Within WC, an atomically thin sheet of monoclinic WTaSe4 (C2/m, no. 12) (3 monolayers) is found to have a calculated band gap of 0.00 eV.
orthorhombic Hg3CdI5Br3 (Pmm2, no. 25) was studied in HSE06@PBE, where its calculated band gap equals 2.05 eV.
Within HSE, a (11-20) slab of trigonal Cd2AsCl (P3m1, no. 156) (6.6 Å thin film) is found to have a calculated band gap of 1.74 eV.
A (100) slab of α-cristobalite SiO2 (P4_12_12, no. 92) (10.0 Å thin film) was studied in HSE, where its calculated band gap equals 3.86 eV. Experimentally, SiO2 (P3221) has an optical gap of 8.5 eV (the onset of absorption, not the exciton's peak, at 80 K, by optical absorption, on a single crystal).
orthorhombic CdMgS2O8 (Amm2, no. 38) was studied in HSE06@PBE, where its calculated band gap equals 5.78 eV.
An atomically thin sheet of NbTeSe was studied in HSE, where its calculated band gap equals 0.00 eV.
A film, in (100) orientation, of Al6In (roughly 14 Å in thickness, corresponding to a {221} face of the cubic parent) was studied in DFT-LDA, where its calculated band gap equals 0.00 eV.
cubic WMoNa4O8 (F-43m, no. 216) was studied in HSE06@PBE, where its calculated band gap equals 6.42 eV.
Within GGA-PBE, MoCoSi (Pnma) is found to have a calculated band gap of 0.00 eV.
α-TeO2 was studied in HSE, where its calculated band gap equals 4.04 eV. Experimentally, TeO2 (P41212) has an optical gap of 3.75 eV (α).
Within r²SCAN, the (001) surface of rock-salt NaBr (Fm-3m) (5.9 Å film) is found to have a calculated band gap of 5.22 eV. When bulk NaBr (rock-salt, Fm-3m) is measured, the band gap is 7.5 eV (approximate).
Within HSE06@PBE, the (010) surface of Nb2O5 (Pmmn) (12.9 Å film) is found to have a calculated band gap of 3.09 eV. Experiment gives bulk Nb2O5 (phase not stated) a band gap of 3.4 eV (approximate).